URuIn₅ [P4/mmm, No. 123] / PBEsol (remark: not the ground state) / DOS within ~0.2 eV of EF: 1.188 states/eV per atom / spin polarization near the Fermi level: 52.23 % / VRH shear modulus G: 49.47 GPa / Hill-averaged Young's modulus: 126.0 GPa / single-crystal elastic constant C11: 160.4 GPa / single-crystal elastic constant C12: 43.41 GPa
cobalt [Im3̄m, No. 229] / HSE06 / magnetic moment: 2.05 μB per atom [measured: saturation moment per atom 1.41 μB (bcc)]
CuNb13O33 [C2/m], +1.5% biaxial strain in the (100) plane / HSE06 / volume per atom: 14.3 A^3/atom [measured: unstrained CuNb13O33 (C2/m): volume 14.04 Å³/atom (294 K, diffraction)]
CdGe₂ZnO₄ [Cmmm, No. 65] / SevenNet-0 (machine-learned potential) / softest optical mode frequency at q = 0 (negative if unstable): -397.9 1/cm